Calculated properties

Rb2AgRhCl6, slab cut parallel to the (10-10) plane, about 12 Å thick (on the ordered crystal's own axes), with Cs for the outermost Rb by HISS => calculated band gap 3.70 eV
hexagonal BaPtTe(11-20) surface [P6_3/mmc, hexagonal], 9.2 Å film by HSE12 => calculated band gap 0.49 eV
tetragonal Hg2SnSiAs4(100) surface [I-4, tetragonal], 15.0 Å film by HISS => calculated band gap 1.08 eV
half-Heusler TiNiSb(110) surface, 10.4 Å film by HISS => calculated band gap 0.00 eV
ZrIr [Cmcm], (001) surface, 6.5 Å film by HISS => calculated band gap 0.00 eV
ScAsTe [Pnma], (010) surface, 9.7 Å film by PBEsol => calculated band gap 0.00 eV
NbPt4Pd2, (110) film, about 11 Å thick (on the ordered crystal's own axes), with Ni for the outermost Pd by HSE06 => calculated band gap 0.00 eV
tetragonal CaAuAl [P4/nmm, tetragonal] by r2SCAN+SOC => calculated band gap 0.00 eV
tetragonal LiAlSe2(110) surface [I-42d, tetragonal], 6.2 Å film by HSE06 => calculated band gap 3.33 eV [observed: bulk LiAlSe2 (Pna21): band gap 3.6 eV (powder, optical band gap)]
hexagonal RbCaCO3F(11-20) surface [P-6m2, hexagonal], 5.1 Å film by HSE06 => calculated band gap 5.31 eV
monoclinic Zr2TiS4Se2 [Cm, monoclinic] by HSE06+D3(BJ) => calculated band gap 1.06 eV
monoclinic Sn5BiSe6 [C2/m, monoclinic] by LDA => calculated band gap 0.00 eV
Au2Ag6Sb, slab cut parallel to the (010) plane, about 13 Å thick (on the ordered crystal's own axes) by HSE06 => calculated band gap 0.00 eV
tetragonal Pt2Ag3(101) surface [I4/mmm, tetragonal], 8.3 Å film by PBEsol => calculated band gap 0.00 eV
monoclinic Hf2S3 [C2/m, monoclinic] by HSE06 => calculated band gap 0.00 eV
orthorhombic CuNiSbS3(010) surface [P2_12_12_1, orthorhombic], 11.1 Å film by HISS => calculated band gap 1.49 eV
monoclinic Ag2AlBS4 [C2, monoclinic] by HSE06 => calculated band gap 3.30 eV
TaCoNiAl [F-43m] by HSE06 => calculated band gap 0.00 eV
BaSrCa2Sb2O [I4mm], (100) surface, 12.0 Å film by r2SCAN+rVV10 => calculated band gap 0.00 eV
Sc4Ga2O [I4/mmm] by HSE06 => calculated band gap 0.00 eV
Rb2NiH4, slab cut parallel to the (100) plane, about 9 Å thick (on the ordered crystal's own axes), with F for the outermost H by HSE06 => calculated band gap 3.51 eV
Sc3NiZn2 [P4/mmm], (110) surface, 4.6 Å film by LDA => calculated band gap 0.00 eV
YScIrZn [F-43m], (110) surface, 7.1 Å film by r2SCAN+SOC => calculated band gap 0.00 eV
InGaAl3Sb5 [Cm], (010) surface, 8.8 Å film by BEEF-vdW => calculated band gap 0.87 eV
hexagonal Y3Rh2NiIn3 [P-62m, hexagonal] by HSE06 => calculated band gap 0.00 eV
LuZnSn2, (100) film, about 8 Å thick, with Sc for the outermost Lu by PBEsol => calculated band gap 0.00 eV
orthorhombic Fe3Ni4(010) surface [Immm, orthorhombic], 8.8 Å film by r2SCAN => calculated band gap 0.00 eV
hexagonal CoMoP2(10-10) surface [P6_3/mmc, hexagonal], 14.2 Å film by N12 => calculated band gap 0.00 eV
Sr2Cu2CoO2S2 [I4/mmm], (100) surface, 7.6 Å film by HSE06 (remark: doubtful) => calculated band gap 1.13 eV
monoclinic InGa3TeSe2S [Pm, monoclinic] by HSE06+D3(BJ) => calculated band gap 1.50 eV
monoclinic LaYCu2S2Te2 [Pc, monoclinic] by LDA => calculated band gap 0.44 eV
hexagonal Fe2Co(11-20) surface [P-6m2, hexagonal], 4.9 Å film by HSE06 => calculated band gap 0.00 eV